First-principles data

AgTi2 (I4/mmm), biaxially strained by -1.5% in the (001) plane by DFT (r2SCAN) → volume 17.0 Å^3/atom
Al2PSb (P-4m2), at 2 GPa by DFT (PBE) → volume 24.4 Å^3/atom
damiaoite (In2Pt) by SevenNet-0 (machine-learned potential) → volume 22.7 Å^3/atom; vs experiment: volume 21.48 Å³/atom (diffraction)
B2 CuSc by AM05 → volume 16.3 Å^3/atom; vs experiment: volume 17.26 Å³/atom (diffraction)
B1 lead sulphide, biaxially strained by -1.5% in the (111) plane by DFT (r2SCAN) → volume 26.3 Å^3/atom; vs experiment: unstrained PbS (Fm-3m): volume 25.91 Å³/atom (150 K, diffraction)
Al2GaPSb2 (P3m1) by DFT (r2SCAN) → volume 26.0 Å^3/atom
rock-salt CaS (Fm-3m) by DFT (PBE) → volume 23.3 Å^3/atom; vs experiment: volume 23.03 Å³/atom (diffraction)
alpha-titanium, under 9 GPa pressure by MEAM (force field) → volume 16.4 Å^3/atom; vs experiment: Ti (P63/mmc) at ambient pressure: volume 17.64 Å³/atom (diffraction)
w-boron nitride (P6_3mc) by DFT (PBE) → volume 6.0 Å^3/atom; vs experiment: BN (F-43m): volume 5.91 Å³/atom (diffraction)
tetragonal lanthanum carbide, biaxially strained by -1.2% in the (001) plane by r2SCAN+SOC → volume 16.8 Å^3/atom; vs experiment: unstrained LaC2 (I4/mmm): volume 16.95 Å³/atom (diffraction)
half-Heusler AgAsMg by DFT (LDA) → volume 19.2 Å^3/atom; vs experiment: volume 20.25 Å³/atom (diffraction)
AuGeLu (P6_3mc), biaxially strained by +1.5% in the (0001) plane by DFT (r2SCAN) → volume 20.3 Å^3/atom; vs experiment: unstrained AuGeLu (P63mc): volume 19.68 Å³/atom (diffraction)
metallic lithium (Im-3m), biaxially strained by -1.6% in the (001) plane by MEAM (force field) → volume 21.7 Å^3/atom; vs experiment: unstrained Li (Im-3m): volume 21.63 Å³/atom (293 K, diffraction)
BeCdSSe (R3m) by PW91 → volume 21.4 Å^3/atom
CMoW (I-4m2) by DFT (r2SCAN) → volume 12.3 Å^3/atom
ordered ZnS0.5Te0.5 (R3m), biaxially strained by +2.25% in the (0001) plane by Stillinger-Weber (force field) → volume 24.9 Å^3/atom